Computed values

Q: What does HSE06 give for K5AuAs2 (R-3m)?
A: The cell volume per atom is 32.3 Å^3/atom.
In experiments on K5AuAs2 (P63/mmc), the volume is 34.15 Å³/atom (diffraction).

Q: What does HSE06@PBE give for MgZn5S3Te3 (P3m1) (+1.5% uniaxial strain along [11-20])?
A: The theoretical E_gap is 1.26 eV.

Task: estimate the HSE06@PBE result for Hg3Bi2S2Cl8 (C2/m) (+0.8% biaxial strain in the (100) plane).
Answer: theoretical smallest direct gap 4.095 eV
Experimentally, unstrained Hg3Bi2S2Cl8 (C2/m) has a band gap of 3.26 eV (optical measurement).

Q: What does PET-MAD-S 1.6 (machine-learned potential) give for Li4RhAg3 (No. 166)?
A: The bulk modulus is 56 GPa.

Task: estimate the r2SCAN result for Ir8Ag (No. 139).
Answer: DOS near EF (about ±0.2 eV) 1.072 states/eV per atom

Q: What does rev-vdW-DF2 give for ZrSnPtS6 (No. 156) (ε_biax = -0.5% in the (0001) plane)?
A: The theoretical E_gap is 0.46 eV.

Q: What does r2SCAN give for β-YPS (at a pressure of 3 GPa) (remark: doubtful)?
A: The harmonic mean of the directional hole effective masses is 2.375 m_0.

Task: estimate the PBEsol result for Ni8Al2P (No. 71) (uniaxial [100] strain of -1.2%).
Answer: DOS near EF (about ±0.4 eV) 0.714 states/eV per atom, strain energy Es 1.521 meV atom⁻¹ and uniaxial stress σ (positive in tension) -3.553 GPa

Q: What does HSE06 give for zircon-type ScVO4 (I41/amd) (+3% biaxial strain in the (001) plane)?
A: The theoretical E_gap is 4.30 eV.
Experiment gives unstrained ScVO4 (I41/amd) an optical gap of 3.49 eV (77 K, lowest band of the luminescence excitation spectrum).

Task: estimate the SevenNet-l3i5 (machine-learned potential) result for Cr3Mo3Sn2 (No. 148).
Answer: bulk modulus 198 GPa

Q: What does PET-MAD-S 1.6+D3(BJ) (machine-learned potential) give for monoclinic gallium monotelluride (No. 12)?
A: The cell volume per atom is 30.3 Å^3/atom.
Measurements on it find a volume of 29.94 Å³/atom (diffraction).

Q: What does PBEsol give for zinc monosulfide (ZnS) (No. 156)?
A: The theoretical smallest direct gap is 2.099 eV.
In the lab, ZnS (β, F-43m) shows a band gap of 3.6 eV (0 K).

Q: What does rigid-ion Morse (force field) give for antipolar orthorhombic zirconium(IV) oxide (shear strain of +3% between the [010] and [001] directions)?
A: The strain energy Es is 5.054 meV atom⁻¹ and the shear stress σs is 4.748 GPa.

Q: What does HISS give for V2RhCo (P4/mmm) (on the lattice of V2RhPt)?
A: The theoretical E_gap is 0.00 eV.

Task: estimate the evGW0@r2SCAN result for Hg2Be3Se3Te2 (No. 8) (uniaxial [010] strain of -1%).
Answer: theoretical E_gap 1.42 eV

Task: estimate the SCAN result for La3RuSn (No. 221).
Answer: DOS near EF (about ±0.2 eV) 0.515 states/eV per atom

Q: What does rVV10 give for C2H6N4Se2 (No. 14) (ε_biax = +1.5% in the (001) plane)?
A: The theoretical E_gap is 1.09 eV.

Task: estimate the HSE06 result for TaWMo4RuIr (No. 25).
Answer: cell volume per atom 15.4 Å^3/atom

Q: What does HSE06 give for InSc3N4 (R3m) (+3.6% biaxial strain in the (0001) plane, other dimensions held)?
A: The theoretical E_gap is 2.54 eV.

Q: What does PET-OMat-S (machine-learned potential) give for RuNiPtAl (No. 216) (remark: without LO-TO splitting)?
A: The highest optical phonon frequency at Γ is 251 cm⁻¹.

Task: estimate the N12 result for Ga3AlBAs5 (No. 160).
Answer: cell volume per atom 20.7 Å^3/atom

Task: estimate the GW (G₀W₀@r2SCAN) result for C6H9N3S2 (No. 4) (at a pressure of 0.5 GPa).
Answer: theoretical E_gap 3.75 eV

Task: estimate the MACE-MPA-0 (machine-learned potential) result for RuCo5Cu2 (No. 187).
Answer: cell volume per atom 11.7 Å^3/atom

Q: What does PBEsol give for MnFePtNi (No. 44)?
A: The a-axis length is 3.616 Å, the length of lattice vector b is 3.663 Å, the unit-cell edge length c is 7.295 Å, the density is 12.53 g/cc and the nearest-neighbor distance averaged over all atoms is 2.556 Å.